DFT (r2SCAN) predicts that ScNi2Si [Fm-3m] has a crystal density of 6.20 g/cm3, an energy relative to competing phases of 164 meV/atom, an energy of cohesion of 5.13 eV atom⁻¹ and a density of states at the Fermi level of 0.54 per eV per atom.
hybrid DFT (HSE06) predicts that B1 cesium hydride has a calculated direct band gap of 3.26 eV. In experiments on it, the band gap is 4.4 eV (at zero pressure).
DFT (PBE) predicts that PuRh3 [Pm-3m, No. 221] has a maximum local moment m_max of 4.10 μ_B, a net magnetization of 0.59 T, an unsigned degree of spin polarisation at E_F of 60 % and an E(lowest non-FM order) − E(FM) of 25 meV per magnetic atom.
r2SCAN+rVV10 gives SrCrC3I4 [C2/m, No. 12] a crystal density of 4.48 g/cm3, an energy relative to competing phases of 57 meV/atom, an energy of cohesion of 4.64 eV atom⁻¹ and a density of states at the Fermi level of 0.00 per eV per atom.
r2SCAN+U+rVV10 gives NaMn4O8 [C2/m] (remark: the magnetic order is undecided) a net spin moment of 0.4 μB/atom.
DFT (r2SCAN) gives TiVB4 [I-4m2] a formation energy per atom of -0.9 eV atom⁻¹.
DFT (r2SCAN) predicts that CaTa2N2 [R-3m] has a crystal density of 10.65 g/cm3, an energy relative to competing phases of -18 meV/atom, an energy of cohesion of 6.74 eV atom⁻¹ and a density of states at the Fermi level of 0.17 per eV per atom.
DFT (r2SCAN) predicts that WRu4Al3 [Im-3m, No. 229] has a net spin moment of 0.0 μB/atom.
r2SCAN+rVV10 predicts that defect chalcopyrite HgGa2S4 [I-4] has a net spin moment of 0.0 μB/atom.
DFT (r2SCAN) gives SrTlBi2 [P4/mmm, No. 123] a V/N of 32 A^3/atom.
DFT (r2SCAN) gives Ca2Zn2TiN4 [R-3m, No. 166] a formation energy per atom of -1.0 eV atom⁻¹.
r2SCAN+rVV10 predicts that PaOF3 [P3, No. 143] has a crystal density of 5.16 g/cm3, an energy relative to competing phases of 45 meV/atom and an energy of cohesion of 6.42 eV atom⁻¹.
r2SCAN+rVV10 gives Gd2FeI2 [P-3m1, No. 164] (remark: the magnetic order is undecided) a net spin moment of 0.0 μB/atom.
r2SCAN+rVV10 predicts that Rb2NiBr6 [Fm-3m] has a formation energy per atom of -1.1 eV atom⁻¹.
DFT (r2SCAN) gives Na2LiIrH6 [Fm-3m, No. 225] a calculated E_g of 3.7 eV.
DFT (PBEsol) gives NaLuO2 [R-3m, No. 166] a calculated E_g of 3.6 eV.
DFT (r2SCAN) gives Th3Mn2Co2Si4 [Immm, No. 71] a V/N of 19 A^3/atom.
r2SCAN+rVV10 gives CaTa2O5Cl2 [I4/mmm, No. 139] a V/N of 17 A^3/atom.
DFT (PBE) gives Rb2Mn3S4 [Ibam, No. 72] a formation energy per atom of -0.8 eV atom⁻¹.
DFT (r2SCAN) gives CaH(NH2) [P2_12_12_1, No. 19] a calculated direct band gap of 3.69 eV.
DFT (r2SCAN) gives NaLi2BiO4 [P2/c] a net spin moment of 0.0 μB/atom.
DFT (r2SCAN) gives RbK2AlO3 [C2/m] a formation energy per atom of -2.1 eV atom⁻¹.
DFT (r2SCAN) gives CaIr3Ge2 [P6/mmm, No. 191] a net spin moment of 0.0 μB/atom.
r2SCAN+rVV10 predicts that CBBF (CsBe2(BO3)F2) [R32, No. 155] has a calculated E_g of 6.7 eV. Experimentally, it has an optical gap of 8.23 eV (UV absorption edge).
DFT (r2SCAN) gives AlP2O5N [F222, No. 22] a crystal density of 1.69 g/cm3, an energy relative to competing phases of 112 meV/atom and an energy of cohesion of 5.49 eV atom⁻¹.
DFT (r2SCAN) predicts that NiOs2Ir2 [I4/mmm, No. 139] (remark: the magnetic order is undecided) has a net spin moment of 0.0 μB/atom.
hybrid DFT (HSE06) predicts that Cs2CuTaS4 [Fddd] has a V/N of 32 A^3/atom.
DFT (r2SCAN) gives MgS2 [Pa-3, No. 205] a r2SCAN starting-point direct band gap of 2.94 eV.
hybrid DFT (HSE06) predicts that K2SnS2 [P2_1/m, No. 11] has a calculated direct band gap of 0.63 eV.
DFT (PBE) gives LaRe2Si2 [Imma, No. 74] a net spin moment of 0.0 μB/atom.
r2SCAN+rVV10 gives V2O3H(OH)2 [C2/m, No. 12] a net spin moment of 0.3 μB/atom.
HSE06+D3 gives Bi2TeSI2 [Pmn2_1, No. 31] a net spin moment of 0.0 μB/atom.